Crystal; Space group; System; experimental value; Method; IP [eV]
AgZnPO4; P21/c; (010) surface, ending in ZnO2 over O, from the bulk band edges; -; HSE06; 7.4
thortveitite-type calcium pyroarsenate; -; (001) face, top layer a half-occupied layer of Ca, then 2 O, from the bulk band edges; -; r2SCAN; 7.8
Mg2ZnO3; P-3m1, #164; (10-11) face, top layer a half-occupied layer of Zn, then O, from the bulk band edges; -; HSE06; 6.0
RbNaLi6Si2O8; C2/m; (20-3) surface, ending in Li (out of Li2Si) over Rb0.5O2 (out of RbNaLi2O6), O, LiSi (out of Li2Si), Li (out of Li2Si), Rb0.5NaLi2O4 (out of RbNaLi2O6), O, LiSi (out of Li2Si) and Li2Si, from the bulk band edges; -; HSE06; 5.8
InAsO4·H2O; P-1, #2; (010) face, top layer H (out of OH), then O, H, O (out of OH) and In, from the bulk band edges; -; HSE06; 8.0
MgHg4S5; I-4m2, #119; (001) face, top layer a half-occupied layer of Hg, then S, Hg, S and Mg, from the bulk band edges; -; HSE06; 6.0
rubidium copper trichloride; C2/c, #15; (001) face, top layer Rb, then Cl, from the bulk band edges; -; r2SCAN; 6.0
CdAl4P4Se; R3m; (11-20) surface, ending in CdAl4P4Se over CdAl4P4Se, from the bulk band edges; -; r2SCAN; 5.7
GaAl2N3; Cm, #8; (101) face, top layer Ga2AlN3, then Al3N3, from the bulk band edges; -; HSE06; 6.6
rhombohedral tungsten disulfide; -; (0001) face, top layer S, then W, from the bulk band edges; WS2 (R3m): ionisation energy = 5.74 eV (film, 1 layer); HSE06; 5.4
RuPS; P2_1/c, #14; (100) face, top layer S, then Ru, from the bulk band edges; -; r2SCAN; 5.4
weberite-type La3TaO7; Cmcm; (001) surface, ending in La2O3 over 2 O, from the bulk band edges; -; HSE06; 4.8
alpha-boron suboxide; -; (0001) face, top layer 3 B, then 3 B, from the bulk band edges; -; r2SCAN; 7.4
AgMg2InSe4; Cm, #8; (001) face, top layer Mg, then Se, from the bulk band edges; -; HSE06; 5.3
iron arsenic sulfide; P2_1/c, #14; (100) face, top layer S, then Fe, from the bulk band edges; -; r2SCAN; 5.7
SrRu2O6; P6_3/mcm, #193; (10-12) face, top layer 2 O, then Ru, from the bulk band edges; -; r2SCAN; 6.1
cubic perovskite cesium cadmium fluoride; Pm-3m, #221; (210) face, top layer a half-occupied layer of CsF, then CdF2, from the bulk band edges; -; r2SCAN; 6.6
Zr2N2Se; P6_3/mmc, #194; (10-12) face, top layer Zr, then N, from the bulk band edges; -; r2SCAN; 4.1
Cd3BeSe4; P-43m; (210) surface, ending in half a plane of Cd over Se, from the bulk band edges; -; HSE06; 6.3
LiZn(CO3)(OH); Pmn2_1, #31; (100) face, top layer LiZn(CO3)(OH), then LiZn(CO3)(OH), from the bulk band edges; -; r2SCAN; 6.8
BaAl2O(BO3)2; R32, #155; (01-12) face, top layer B, then O, from the bulk band edges; -; r2SCAN; 5.8
Cu2CdSiSeS3; Cm, #8; (001) face, top layer a half-occupied layer of Cu, then 2 S, from the bulk band edges; -; HSE06; 5.7
B-type AlP3O9; P21/c; (010) surface, ending in O over PO3, from the bulk band edges; -; HSE06; 10.6
La5Si3O13; P6_3/m, #176; (10-11) face, top layer a half-occupied layer of O, then La, O, a half-occupied layer of O and LaSiO, from the bulk band edges; -; r2SCAN; 2.8
ScGaO3; C2/c, #15; (100) face, top layer Ga, then O, from the bulk band edges; -; HSE06; 8.8
La5CuTi2O7S5; Pnma, #62; (101) face, top layer S (out of LaS), then La (out of LaS) and OS, from the bulk band edges; -; HSE06; 5.5
Ba2MnS3; Pnma, #62; (001) face, top layer Mn, then S, from the bulk band edges; -; HSE06; 5.5
Rb2C6O4Br2·2H2O; P21/c; (101) surface, ending in Rb (out of RbC2O2H) over Br, half a plane of H, O, C, C2O2H (out of RbC2O2H), RbC2O2H, C, O, Br, 2 H, Br, O, C, RbC2O2H and RbC2O2H, from the bulk band edges; -; r²SCAN+rVV10; 4.6
La6IrO12; R-3, #148; (0001) face, top layer 3 O, then 3 O and 3 La, from the bulk band edges; -; HSE06; 6.2
SBN50; P4/mmm, #123; (100) face, top layer a half-occupied layer of O, then BaNb2O2, from the bulk band edges; -; r2SCAN; 6.6
barite-type strontium sulfate; -; (100) face, top layer O, then S, 2 O and Sr, from the bulk band edges; -; HSE06; 10.3
CrThS3; Pnma, #62; (100) face, top layer 2 S, then Th and S, from the bulk band edges; -; r2SCAN; 5.0